Calculations on mixed-valence perovskite CsAuBr3 with HSE06 yield an atomic volume of 37 Å³/atom.
Calculations on spodumene (LiAlSi2O6) with BEEF-vdW yield an elastic tensor component C33 of 255 GPa, an elastic tensor component C44 of 95.9 GPa and an elastic tensor component C66 of 60.9 GPa.
With HSE06, we obtain for Rh2TiSn [I4/mmm, tetragonal] a lattice parameter along the a axis of 4.107 angstrom and a lattice parameter c of 7.267 angstrom.
Calculations on almandine garnet Fe3Al2Si3O12 with HSEsol yield an atomic volume of 9 Å³/atom. Experimentally, it has a volume of 9.57 Å³/atom (293 K, diffraction).
Calculations on rhodochrosite (MnCO3) [R-3c] with BLYP yield a bulk modulus B0 of 89 GPa. When it is measured, the bulk modulus is 108 GPa (compression equation of state).
With BLYP, we obtain for B2 NiAl [Pm-3m] an elastic tensor component C33 of 182 GPa, an elastic tensor component C44 of 92.2 GPa and an elastic tensor component C66 of 92.2 GPa. Experiment gives it a C44 of 116.8 GPa (single crystal).
Calculations on GaV4S8 [F-43m, cubic] with RPBE yield an E_form of -0.9 eV/atom.
Calculations on A15-type V3Ge with revTPSS yield an E_form of -0.4 eV/atom. When it is measured, the formation enthalpy is -141.2 kJ/mol (cubic, 298 K).
Calculations on zinc blende boron monoarsenide with HSEsol yield an atomic volume of 13 Å³/atom. Measurements on BAs (F-43m) find a volume of 13.63 Å³/atom (diffraction).
With B3LYP, we obtain for CaTi2O4-type magnesium chromite a calculated E_gap of 4.1 eV. Experimentally, MgCr2O4 (Fd-3m) has an optical gap of 1.95 eV (nanostructure, diffuse reflectance).
Calculations on Mn5Si3-type Zr5Si3 [P63/mcm] with HSE06+D3 yield an E_form of -1.0 eV/atom. In experiments on it, the formation enthalpy is -614.2 kJ/mol (hexagonal).
Calculations on NaAlGe [P4/nmm, tetragonal] with PBEsol yield a calculated E_gap of 0.0 eV.
With r2SCAN0, we obtain for PbO (plumbous oxide) [P4/nmm, tetragonal] (remark: of the electrons alone, at long wavelengths) an index of refraction of 2.21 and a birefringence of 0.0646. Measurements on PbO (P4/nmm) find a refractive index of 2.61 (litharge) and a size of the birefringence of 0.13 (litharge, at 671 nm, ordinary minus extraordinary index, Li light).
Calculations on EuTiO3 (europium(II) titanate) [Pm-3m, cubic] with rVV10 yield a lattice parameter along the a axis of 3.936 angstrom. In experiments on it, a = 3.905 Å (diffraction).
Calculations on CuFeSe2 (copper iron diselenide) [P-42m, tetragonal] with rev-vdW-DF2 yield a Fe spin moment of 2.66 μB.
Calculations on Ba6Ge25 [P4132, cubic] with B3LYP yield an atomic volume of 28 Å³/atom.